## CaAg2S2 in I41/amd, on the lattice of SrAg2S2
HSE06 results
mean distance to the nearest neighbour: 2.519 Å
mean distance from the Ca site to its 6 nearest neighbours: 3.043 Å

## LaGa2Sb in P4/mmm
r2SCAN results
volume: 24.2 Å³ per atom

## CaPdO$_{3}$ in P6$_{3}$/mmc, #194, at a pressure of 12 GPa
HSE06 results
lattice constant a: 5.083 Å
lattice constant c: 5.143 Å
density: 5.612 g/cm³
mean distance to the nearest neighbour: 2.073 Å
shortest distance from O to its first shell of neighbours: 1.956 Å
longest distance from O to its first shell of neighbours: 1.956 Å

## TiAuAl in P63/mmc, +1.5% biaxial strain in the (10-10) plane
EAM (force field) results
volume: 18.1 Å³ per atom

## Sn$_{4}$Zr$_{4}$CN in C2/m, #12
r2SCAN results
volume: 19.4 Å³ per atom

## As$_{3}$N$_{5}$ in C2/c, #15, at a pressure of 10 GPa
HSE12 results
remark: doubtful: the cell's symmetry or starting geometry may have kept it from a lower structure
calculated smallest direct gap: 3.302 eV

## dipalladium silicide in P6$_{3}$/mmc, #194, at a pressure of 5 GPa
PET-OMAD-S (machine-learned potential) results
volume: 13.5 Å³ per atom
expt.: Pd2Si (P-62m) at ambient pressure: volume 13.94 Å³/atom (diffraction)

## Ni$_{6}$InO$_{8}$ in Fm$\bar{3}$m, #225
r2SCAN results
density: 5.555 g/cm³
mean distance to the nearest neighbour: 1.881 Å
lattice constant a: 8.927 Å
mean distance from the Ni site to its 4 nearest neighbours: 1.857 Å

## Cs4Au2AsP in Amm2
r2SCAN results
volume: 36.2 Å³ per atom

## Ta$_{2}$IrAl$_{3}$ in P6$_{3}$/mmc, #194
PET-MAD-S 1.6 (machine-learned potential) results
volume: 15.3 Å³ per atom

## AuAgCl5 in C2/m
SevenNet-0 (machine-learned potential) results
remark: doubtful: it relaxed to a cell whose proportions differ from the given one's by over 8%
volume: 31.6 Å³ per atom

## BaNiTe2O8 in R-3, spins up-up-down
PBEsol results
net moment: 0.06 μB per atom

## L12 CrPd3 in Pm-3m
r2SCAN results
volume: 14.8 Å³ per atom

## ordered Hf$_{0.5}$Ti$_{0.5}$WSi in Amm2, #38
MACE-MPA-0 (machine-learned potential) results
shear modulus (Hill average): 71.57 GPa
Young's modulus (Hill average): 194.4 GPa
Poisson's ratio (Hill average): 0.358
longitudinal speed of sound in a polycrystal: 5.294 km/s
transverse speed of sound in a polycrystal: 2.487 km/s
elastic Debye temperature: 333.9 K

## VPtSe2Te2 in P-6m2
rev-vdW-DF2 results
energy of formation: -0.13 eV per atom

## CoTl$_{2}$ in Fddd, #70
r2SCAN results
density of states within about 0.4 eV of the Fermi level: 0.596 states/eV per atom
spin polarisation near the Fermi level: -34.49 %
largest spin moment on one atom: 1.779 μB